DFT results

GGA-PBE predicts that the neutral Mg vacancy (V_Mg) (4-fold site) in tetragonal Cl4H2Mg3 (space group I4/mmm, tetragonal) (36-atom host supercell) has a net μ_spin per cell of 2 μB and a largest atomic spin magnetic moment of 0.105 μB. LDA gives orthorhombic zirconium tantalum niobium nitride (Zr2TaNbN4) (space group Pmm2, orthorhombic) a near-Fermi-level density of states (DOS, window half-width ≈ 0.4 eV) of 0.348 states/eV per atom. GGA-PBEsol gives orthorhombic Ba2O9SnSrZr2 (space group Cmmm, orthorhombic) a hole conductivity effective mass (directional harmonic mean) of 1.154 m0. GGA-PBEsol gives the (100) surface of tetragonal strontium yttrium cobalt oxide (SrYCoO4) (space group I4mm, tetragonal) (7.4 Å thick) a near-Fermi-level density of states (DOS, window half-width ≈ 0.2 eV) of 0.382 states/eV per atom. MACE-MPA-0 (machine-learned potential) predicts that the (110) surface of AlB2P3 (space group Cmc21) (5.2 Å film) has a surface energy γ of 0.81 J/m2. rev-vdW-DF2 predicts that HfSi3O8 (space group Immm) (remark: doubtful: it includes the strain energy of another functional's geometry) has an energy of mixing ΔE_mix (reference states: SiO2 and HfO2, both in space group P42/mnm) of 158.5 meV atom⁻¹. GGA-PBE gives the (100) surface of NbAs2 (space group C2/m) (16.4 Å film) a work function Φ of 4.72 eV. HSE06@PBE predicts that the (110) surface of zinc-blende GaP (17.3 Å thick) has an ionization potential (IP) of 5.73 eV. When the (110) surface of GaP (F-43m) is measured, the ionisation energy is 6.01 eV ((110) face).